First-principles data

HSE06 predicts that Li2GeO3 [Cmc2_1] has an average volume per atom of 10.6 Å3/atom. In experiments on Li2GeO3 (Cmc21), the volume is 10.66 Å³/atom (diffraction).
r2SCAN+rVV10 predicts that MnVO3 [R-3] has an average volume per atom of 10.3 Å3/atom.
r2SCAN predicts that SrB2C2 [I4/mcm] (spin-unpolarized) has an average volume per atom of 11.9 Å3/atom.
r2SCAN predicts that CaZnH4 [Cmcm] has an average volume per atom of 12.1 Å3/atom.
r2SCAN gives PdBe3B [R3m] an average volume per atom of 9.8 Å3/atom.
PBE gives SrDyRh2 [Fm-3m] an average volume per atom of 21.5 Å3/atom.
r2SCAN gives P2TeO7 [P2_1] an average volume per atom of 15.6 Å3/atom.
r2SCAN+rVV10 gives Hg3IBr5 [P31m] an average volume per atom of 30.5 Å3/atom.